## tetragonal Ti₅Mn₄Fe(101) [P4/mmm], film 11.5 angstroms in thickness
PET-OMat-S (machine-learned potential) results
surface energy: 2.28 J m-2

## tetragonal Hf₃Mn₂Pd [P4/mmm]
PBEsol results
elastic stiffness constant C33: 288.5 GPa
elastic stiffness constant C44: 46.81 GPa
Poisson's ratio from the Hill-averaged bulk and shear moduli: 0.333
isotropic aggregate VP: 4.496 km s⁻¹
polycrystalline shear wave velocity: 2.250 km s⁻¹
Debye characteristic temperature from elastic data: 298.5 K

## triclinic RbSbF₃Br [P1̄]
HSE06 results
atomic volume: 23.8 Å³ per atom
lab value: volume 22.29 Å³/atom (diffraction)

## W5Mo3 [P4/mmm], (110) surface, 6.7 Å film
PBEsol results
surface energy: 3.51 J m-2

## trigonal ScNiAl [P31m], neutral Ni vacancy (6-fold site), 27 atoms per supercell
PBEsol results
DOS within ~0.4 eV of EF: 0.656 states/eV per atom

## trigonal Y₃Al₄Ge₂ [P31m], As dopant on a Ge site, 1/6 substitution
r2SCAN results
a-axis lattice constant: 7.118 Å
unit-cell edge length c: 4.153 Å
⟨d⟩ from the doped site to its 9 NNs: 2.936 Å
relative variation of the volume per atom: -0.095 %

## rhombohedral YNi₄Ga₂Al(112̄0) [R3̄m], film 8.0 angstroms in thickness
PET-OMat-S (machine-learned potential) results
surface energy: 1.47 J m-2

## trirutile-type nickel tantalate, Ag dopant on a Ta site, x_Ag = 25%
PBEsol+SOC results
remark: doubtful: the moment doesn't fit the electron count, so bands are partly filled on this k-mesh
M_tot per cell: 1.169 μB
maximum spin magnetic moment on a single atom: 0.730 μB
max. abs. orbital moment on a single atom: 0.101 μB

## InAlPAs [P-4m2], Si substituting for P, 1 in 8
r2SCAN results
calculated maximum gap around the Fermi energy: 1.361 eV
calculated energy separation between the highest filled and lowest empty states: 0.000 eV

## hexagonal MgYPd(101̄0) [P6̄2m], film 12.8 angstroms in thickness
PBEsol results
DOS within ~0.2 eV of EF: 0.856 states/eV per atom

## cubic nickel orthosilicate [Fd3̄m], H dopant on an O site, x_H = 12.5%
HSE06 results
remark: doubtful: two programs disagree under PBEsol
calculated maximum gap around the Fermi energy: 2.147 eV

## cubic CrIrGa₂(110) [Fm3̄m], film 8.5 angstroms in thickness
PBEsol results
average nearest-neighbor distance: 2.566 Å
z_max − z_min of the slab's atomic positions: 6.829 Å
minimum atomic pair distance r_min: 2.519 Å